Simulation summary

crystal & symmetry & system & method & mean atomic volume [Å³/atom] & measured \\
\hline
BaSrAu2S2H2 & P4mm & - & PET-MAD-S 1.6 (machine-learned potential) & 19.7 & - \\
HfZrPt$_{12}$In$_2$ & #139 & +1.5% biaxial strain parallel to (110) & HSE12s & 16.2 & - \\
Bi$_2$SbTe$_3$ & #164 & uniaxial strain ε = -3% along [0001] & vdW-DF3-opt1 & 32.9 & - \\
α-cristobalite GeO2 & P41212 & -0.8% uniaxial strain along [110] & MACE-MPA-0 (machine-learned potential) & 16.0 & unstrained GeO2 (P42/mnm): volume 9.26 Å³/atom (diffraction) \\
WAsS$_5$ & #15 & - & hybrid DFT (HSE06) & 22.5 & - \\
MnRu$_5$Al$_4$ & #123 & - & MACE-MPA-0 (machine-learned potential) & 13.5 & - \\
Pb2Cd2SSe3 & Cm & - & PET-MAD-S 1.6+D3(BJ) (machine-learned potential) & 24.9 & - \\
Sn$_3$SSe$_5$ & #8 & - & r2SCAN+rVV10 & 25.9 & - \\
wurtzite magnesium selenide & #186 & - & hybrid DFT (HSE06) & 26.3 & - \\
C$_{12}$H$_4$I$_4$O$_2$S$_4$ & #2 & pressure: 8 GPa & r2SCAN+rVV10 & 13.1 & C12H4I4O2S4 (P-1) at ambient pressure: volume 17.76 Å³/atom (300 K, diffraction) \\
N-Nb2O5 & C2/m & -1% biaxial strain in the (001) plane & CHGNet 0.3.0 (machine-learned potential) & 14.6 & unstrained Nb2O5 (C2/c): volume 11.91 Å³/atom (diffraction) \\
ScHTeSe & #36 & - & rev-vdW-DF2 & 23.6 & - \\
La$_8$P$_3$NS$_3$ & #166 & -2% biaxial strain parallel to (10$\bar{1}$0) & PET-OMat-S (machine-learned potential) & 26.6 & - \\
La2AsN & Fd-3m & - & DFT (r2SCAN) & 23.6 & - \\
Y$_3$Sc$_2$SiTe$_5$ & #12 & +1.6% biaxial strain parallel to (010) & hybrid DFT (HSE06) & 30.1 & - \\
NbSiC2 & R3m & - & PET-OMat-S (machine-learned potential) & 12.5 & - \\
In$_2$SnGeGa$_2$Se$_6$ & #38 & +2.25% biaxial strain parallel to (001) & DFT (r2SCAN) & 24.2 & - \\
Fe$_3$Co$_2$Pd & #164 & - & MACE-MPA-0 (machine-learned potential) & 12.5 & - \\
B2 RhGa & #221 & - & TM & 13.5 & volume 13.55 Å³/atom (diffraction) \\
Cu4Lu4Se7S & Imm2 & - & PET-MAD-S 1.6 (machine-learned potential) & 24.9 & - \\
Ta$_3$Co$_7$RuAl & #156 & - & PET-OMat-S (machine-learned potential) & 12.8 & - \\
Nb2Cr3Ru & R-3m & - & MACE-MPA-0 (machine-learned potential) & 14.4 & - \\
Cr$_4$Al$_3$ & #139 & +0.8% biaxial strain parallel to (001) & DFT (PBEsol) & 12.7 & - \\
α-tin & #227 & - & PET-OMat-S (machine-learned potential) & 36.8 & volume 34.19 Å³/atom (diffraction) \\